DFT results

Formula	Symmetry	Case	Theory	Remark	Result	expt.
cubic titanium trialuminide	-	-	DFT (PBEsol)	-	volume 15.4 Å³/atom	-
YInGa2O6	R3	at the lattice parameters of ScInGa2O6	WC	-	calculated smallest direct gap 2.733 eV	-
WTiSi2	Pmm2	+1% biaxial strain in the (001) plane	DFT (PBEsol)	-	volume 14.5 Å³/atom	-
Al2PBi	R-3m	-	revPBE+D3(BJ)	-	density of states at the Fermi level 0.384 states/eV per atom; mean Fermi velocity 10.48 10⁵ m/s	-
LiC	Immm	-	PBE+D3(BJ)	-	volume 11.3 Å³/atom	volume 11.99 Å³/atom (diffraction)
AlHf2TaO8	I-4	-	SCAN	doubtful: it includes the strain energy of another functional's geometry	formation energy -3.54 eV/atom	-
Si2CN4	Aea2	+2.4% (001) biaxial strain	HSE06@PBE	-	calculated band gap 5.74 eV	-
ZrSn2Te6	-	2D slab	DFT-LDA	-	density of states within about 0.2 eV of the Fermi level 0.337 states/eV per atom	-
HfZrN2	C2	on the lattice of HfNbN2	DFT (PBEsol)	-	density of states within about 0.4 eV of the Fermi level 0.278 states/eV per atom	-
Ga2S2Se	Imm2	+2.4% (100) biaxial strain	DFT (PBE)	-	lattice constant a 3.738 Å; lattice constant b 11.91 Å; lattice constant c 5.629 Å; density 3.745 g/cm³; mean distance to the nearest neighbour 2.373 Å; shortest distance from Ga to its first shell of neighbours 2.372 Å	-
ZrSiC2	P6_3mc	-	DFT (PBEsol)	-	mean electron effective mass 0.46 m_e	-
AgZrS2	R3m	-	DFT (PBE)	-	density of states within about 0.2 eV of the Fermi level 0.418 states/eV per atom; mean Fermi velocity 4.557 10⁵ m/s	-
SnSiO4	P2	-2% uniaxial strain along [010]	PET-OMat-S (machine-learned potential)	-	volume 14.6 Å³/atom	-
ordered AgI0.5Br0.5	P4/mmm	-	LAK	-	volume 28.9 Å³/atom	-
monoclinic strontium acetylide	-	-	GW (G₀W₀@PBEsol)	-	calculated band gap 3.98 eV	-
Na4TeO5	P-1	ε_biax = +3.6% in the (001) plane, all other strains zero	DFT (PBEsol)	-	calculated smallest direct gap 2.012 eV	-